Hf3S2Se3Te (P3m1), -1.2% (0001) biaxial strain by PBE+D3(BJ) => volume per atom 23.5 Å3/atom
diamond cubic Si (Fd-3m) by GGA-PBEsol => volume per atom 20.0 Å3/atom; vs measured: volume = 20.02 Å³/atom (298 K, diffraction)
Al4PSb2As (Pm) by MACE-MPA-0 (machine-learned potential) => volume per atom 25.5 Å3/atom
TaVS5 (I4mm) by PET-OMAD-S (machine-learned potential) => volume per atom 30.8 Å3/atom